Computed values

[DFT-PBEsol] AlZrZn2 in Amm2: energy of formation = -0.2 eV per atom
[LAK] ScMo2B6 in P6/mmm: energy of formation = -0.6 eV per atom
[DFT-PBEsol] TiW5 in P-3m1: energy of formation = -0.1 eV per atom
[DFT-PBEsol] CrB-type SrSi: energy of formation = -0.5 eV per atom [observed: formation enthalpy = -103.4 kJ/mol (powder, 298 K, Knudsen effusion mass spectrometry and weight loss)]
[RPA@r2SCAN] CuPd2Sn in Fm-3m: energy of formation = -0.5 eV per atom
[N12] ordered Ga0.2Al0.8P in Imm2: energy of formation = -0.5 eV per atom
[PET-OMAD-S (machine-learned potential)] HfTi4VN6 in P4/mmm: energy of formation = -1.8 eV per atom
[DFT-HSE06] BaSrSnGe in Amm2: energy of formation = -0.7 eV per atom